According to SevenNet-l3i5 (machine-learned potential), MgGeN2 (magnesium germanium nitride) (space group P3m1, No. 156) (+1.5% biaxial strain in the (0001) plane) has a volume of 12.6 Å³ per atom.
At the r2SCAN level, Al3Ir (space group P63/mmc, No. 194) shows an average DOS within approximately ±0.2 eV of the Fermi level of 0.204 states/eV per atom.
According to PET-OMAD-S (machine-learned potential), BaNi2P2 (space group I4/mmm, No. 139) has a volume of 17.8 Å³ per atom.
According to PBE, NiAs-type ScTe (space group P63/mmc) (+2.4% uniaxial strain along [0001], other dimensions held) has an average DOS within approximately ±0.2 eV of the Fermi level of 0.860 states/eV per atom, an average vF of 3.152 10⁵ m/s, a ΔE vs. the undeformed cell of 4.650 meV per atom and a uniaxial normal stress (compression negative) of 2.279 GPa.
At the PBE level, B2 CoAl (space group Pm-3m) shows a K0 of 180 GPa. Experiment gives it a bulk modulus of 162 GPa.
According to MS2, rock-salt potassium iodide has a calculated smallest valence-to-conduction band gap at the same k-point of 4.669 eV. Experimentally, it has a band gap of 6.2 eV (B1 (NaCl-type)).
At the HSE06@PBE level, SeTeW (space group R3m, No. 160) shows a calculated smallest valence-to-conduction band gap at the same k-point of 1.926 eV.
At the GW (G₀W₀@PBE) level, LiBGeO4 (space group I-4) (at 3 GPa) shows a calculated smallest valence-to-conduction band gap at the same k-point of 7.890 eV.